DFT (r2SCAN) run on AuGe4 (space group Ccce) finished: mean atomic volume = 19.0 Å³/atom
revTPSS run on cubic TiCoCuIr (space group F-43m) finished: mean atomic volume = 12.9 Å³/atom
PET-MAD-S 1.6+D3(BJ) (machine-learned potential) run on rhombohedral CdAl4Sb4Se (space group R3m), uniaxially strained by -2.4% along [11-20] finished: mean atomic volume = 28.6 Å³/atom
DFT (PBEsol) run on tetragonal Pt7Co (space group I4/mmm) (remark: not the ground state) finished: mean atomic volume = 14.6 Å³/atom
MACE-MPA-0 (machine-learned potential) run on monoclinic Pb4Se3Te (space group Cm) (remark: doubtful: the cells may differ in a second way, such as a distortion that only some of them made, so their differences needn't come from the stated change) finished: mean atomic volume = 31.8 Å³/atom
DFT (r2SCAN) run on tetragonal TaCo2Ga (space group P4/mmm) finished: mean atomic volume = 13.2 Å³/atom; vs expt.: TaCo2Ga (Fm-3m): volume = 12.99 Å³/atom (diffraction)
r2SCAN+D3(BJ) run on trigonal Zr2SnS6 (space group P-3m1) finished: mean atomic volume = 22.7 Å³/atom
hybrid DFT (HSE06) run on rhombohedral CdPb3Se2Te2 (space group R3m) finished: mean atomic volume = 30.1 Å³/atom
DFT (PBEsol) run on YMnCoGe2 (space group I-4m2) finished: mean atomic volume = 15.8 Å³/atom
DFT (r2SCAN) run on cubic LiAu2F4 (space group Fd-3m) finished: mean atomic volume = 14.1 Å³/atom
DFT (PBEsol) run on SrCaIrRh3 (space group R3m), +2% biaxial strain in the (11-20) plane finished: mean atomic volume = 18.4 Å³/atom
DFT (r2SCAN) run on cubic Rb2PdH6 (space group Fm-3m), under biaxial strain of -0.5% in the (001) plane finished: mean atomic volume = 17.1 Å³/atom
AM05 run on trigonal AgLi2IrH6 (space group P-3m1), under biaxial strain of -1% in the (0001) plane finished: mean atomic volume = 10.3 Å³/atom
DFT (PBEsol) run on monoclinic KCN5O2 (space group Cc), under biaxial strain of -0.5% in the (001) plane finished: mean atomic volume = 13.9 Å³/atom
PET-OMAD-S (machine-learned potential) run on trigonal TiIrCuAl5 (space group P3m1) finished: mean atomic volume = 15.2 Å³/atom
DFT (r2SCAN) run on orthorhombic InGa4P3Sb2 (space group Imm2), uniaxially strained by +1.6% along [001] finished: mean atomic volume = 24.7 Å³/atom
optPBE-vdW run on trigonal Pu2O2S (plutonium(III) oxysulfide) (space group P-3m1) finished: mean atomic volume = 17.4 Å³/atom; vs expt.: volume = 18.13 Å³/atom (diffraction)
HSE06+D3 run on monoclinic TeSO4 (space group C2/c) finished: mean atomic volume = 20.1 Å³/atom
PET-MAD-S 1.6 (machine-learned potential) run on In3BP4 (space group Imm2), -1.2% biaxial strain in the (001) plane finished: mean atomic volume = 22.6 Å³/atom
hybrid DFT (HSE06) run on PdAu4Ag3 (space group I4/mmm), +1.2% biaxial strain in the (001) plane finished: mean atomic volume = 17.3 Å³/atom
PET-OMat-S (machine-learned potential) run on rhombohedral Al7P2As3Sb2 (space group R3m) finished: mean atomic volume = 24.5 Å³/atom
PET-MAD-S 1.6 (machine-learned potential) run on θ-tantalum mononitride finished: mean atomic volume = 10.7 Å³/atom; vs expt.: volume = 10.78 Å³/atom (diffraction)
DFT (LDA) run on triclinic C6H12N2S4 (space group P-1), pressurized to 1 GPa finished: mean atomic volume = 9.1 Å³/atom
hybrid DFT (HSE06) run on tetragonal YAlTa2O8 (space group I-4) finished: mean atomic volume = 10.7 Å³/atom
SevenNet-l3i5 (machine-learned potential) run on monoclinic MgCuAgZn6 (space group Cm) finished: mean atomic volume = 15.3 Å³/atom
rVV10 run on CS2 (space group Pnma) finished: mean atomic volume = 25.0 Å³/atom
hybrid DFT (HSE06) run on rhombohedral Cs2SrTe2O8 (space group R-3m) finished: mean atomic volume = 20.0 Å³/atom
DFT (PBEsol) run on IrCoCu2Al6 (space group P-3m1), P-3m1 order with 0% unlike pairs finished: mean atomic volume = 14.5 Å³/atom
SevenNet-0 (machine-learned potential) run on orthorhombic Ba2RhPdSn4 (space group Amm2), under biaxial strain of +3% in the (100) plane finished: mean atomic volume = 28.4 Å³/atom
SevenNet-l3i5 (machine-learned potential) run on M'-yttrium tantalate finished: mean atomic volume = 12.7 Å³/atom; vs expt.: volume = 12.22 Å³/atom (diffraction)
DFT (r2SCAN) run on orthorhombic ZrTiCu (space group Cmmm) finished: mean atomic volume = 17.3 Å³/atom
DFT (r2SCAN) run on trigonal Fr2HfH6 (space group P-3m1) finished: mean atomic volume = 20.8 Å³/atom